Computed values

PBE run on manganese selenide (MnSe) (space group Fm-3m), (001)-oriented surface, slab thickness = 10.5 Å (remark: not the ground state; doubtful: it includes the strain energy of another functional's geometry) finished: surface energy = 0.16 J/m2
PET-OMat-S (machine-learned potential) run on cadmium mercury sulfide (CdHgS2) (space group R3m), (11-20)-oriented surface, slab thickness = 4.2 Å finished: surface energy = 0.20 J/m2
r2SCAN+rVV10 run on half-Heusler titanium cobalt antimonide, neutral F interstitial (F_i), 24-atom supercell, elemental reference states finished: formation energy = 0.63 eV
PBE run on platinum palladium silicide (PtPdSi) (space group F-43m), (110)-oriented surface, slab thickness = 6.1 Å finished: mean distance to the nearest neighbour = 2.429 Å, distance between the film's outermost nuclei = 3.990 Å, shortest distance between two atoms = 2.410 Å
PBEsol run on Ti2CN (space group R-3m), (11-20) surface, 7.5 Å film finished: work function = 3.71 eV
LDA run on molybdenum chromium carbide (MoCrC2) (space group P63/mmc), Mo-site Hf (Hf_Mo), substituted fraction x = 1/8 (remark: doubtful: it includes the strain energy of another functional's geometry) finished: substitution energy = 0.34 eV
PBE0@PBE run on Janus SnSSe (space group P3m1), two-dimensional crystal, 1-layer-thick film finished: calculated smallest direct gap = 2.896 eV
r²SCAN run on Fe-Sn-Bi compound Fe6SnBi (space group P-6m2) finished: net magnetic moment = 1.96 μB/atom
HSE06@PBE run on cadmium chloride (CdCl2) (space group R-3m), two-dimensional crystal, 4-layer finished: electron affinity = 3.99 eV
PBEsol run on TaSiC2 (space group R3m) finished: elastic constant C13 = 109.2 GPa, elastic constant C33 = 400.4 GPa, elastic constant C44 = 50.01 GPa
HSE06@PBE run on Ga4AlAs2PSb2 (space group Cm) finished: calculated band gap = 0.83 eV
PBE run on cadmium zinc oxide (CdZnO2) (space group Pmn21), neutral Cu interstitial (Cu_i), 32-atom supercell, elemental reference states (remark: doubtful: it includes the strain energy of another functional's geometry) finished: formation energy = 2.39 eV
LDA run on Ir-Rh-Al compound IrRh2Al3 (space group C2/m), Al-site Sn (Sn_Al) (next to 2 Ir and 6 Rh), substituted fraction x = 1/12 finished: substitution energy = 2.34 eV
MACE-MPA-0 (machine-learned potential) run on Pb2SSe (space group P4/mmm), (110)-oriented surface, slab thickness = 9.0 Å finished: surface energy = 0.22 J/m2
PBE run on Al5P3As2 (space group R3m), (11-20) surface, 5.9 Å film finished: ionization energy = 5.56 eV
PBEsol run on SnCdTe2 (space group R-3m), neutral Sn interstitial, 28-atom cell, from the pure elements finished: formation energy = 1.70 eV
HSE06@PBE run on α-quartz silica finished: calculated widest gap near the Fermi level = 7.676 eV, calculated gap between filled and empty levels = 7.676 eV; vs expt.: band gap = 9.0 eV (quartz, approximate)
MACE-MPA-0 (machine-learned potential) run on scandium aluminum indium oxide (Sc2Al3In3O12) (space group R3) finished: bulk modulus = 173 GPa
PET-OMat-S (machine-learned potential) run on SrCoO2 (space group P3121) finished: volume = 15.7 Å³/atom
PET-MAD-S 1.6 (machine-learned potential) run on yttrium scandium indium nitride (YSc2InN4) (space group I4/mmm), (100)-oriented surface, slab thickness = 4.6 Å finished: surface energy = 1.05 J/m2
PBEsol run on Co-Au-In compound Co7AuIn4 (space group P2/m) finished: density of states within about 0.4 eV of the Fermi level = 1.174 states/eV per atom, spin polarisation near the Fermi level = -56.09 %, largest spin moment on one atom = 1.916 μB
rev-vdW-DF2 run on CdCl2-type nickel chloride, two-dimensional crystal, 3-layer finished: net magnetic moment = 0.67 μB/atom
PBE run on WSiC2 (space group P63mc), C-site P (P_C) (4-fold site), substituted fraction x = 1/16 finished: lattice constant a = 3.119 Å, lattice constant c = 11.46 Å, mean distance from the doped site to its 4 nearest neighbours = 2.361 Å, change in volume per atom = 2.397 %
LDA (VWN) run on body-centered cubic molybdenum, (110)-oriented surface, slab thickness = 13.4 Å (remark: doubtful: it includes the strain energy of another functional's geometry) finished: surface energy = 3.29 J/m2; vs expt.: Mo (Im-3m): mean surface energy = 3 J/m²
PBEsol run on LaSO (space group Cmce) finished: formation energy = -2.73 eV/atom
r²SCAN run on platinum silicide (Pt2Si3) (space group P63/mmc), (0001)-oriented surface, slab thickness = 12.1 Å finished: work function = 4.33 eV
PBE+D3(BJ) run on magnesium zinc oxide (MgZn2O3) (space group P3m1), (11-20)-oriented surface, slab thickness = 4.8 Å finished: calculated smallest direct gap = 1.976 eV; vs expt.: MgZn2O3 (alloy, P63mc): band gap = 3.99 eV (film, optical transmission)
SevenNet-l3i5 (machine-learned potential) run on Ti-Ga-Al compound TiGaAl (space group I41md), neutral Ti vacancy (V_Ti) (next to 6 Al, 4 Ga and 2 Ti), 24-atom supercell, elemental reference states finished: formation energy = 1.79 eV
HSE06@PBE run on BPC2, slab model of the (110) surface, thickness ≈ 11 Å, indexed as {112} in the underlying tetragonal cell finished: calculated smallest direct gap = 0.806 eV
r2SCAN+D4 run on CaZnPI (space group R3m), neutral Zn vacancy, 28-atom cell, from the pure elements (remark: doubtful: it includes the strain energy of another functional's geometry) finished: formation energy = 3.02 eV
PBE+D3(BJ) run on Pt3Se4Te2 (space group P3m1) finished: formation energy = -0.37 eV/atom
HSE06 run on zincblende aluminum arsenide (space group F-43m) (remark: doubtful: the step to a band edge, which was taken from another method's bands, may not hold here) finished: calculated widest gap near the Fermi level = 2.467 eV, calculated gap between filled and empty levels = 2.467 eV; vs expt.: band gap = 2.15 eV (zincblende, 300 K, indirect)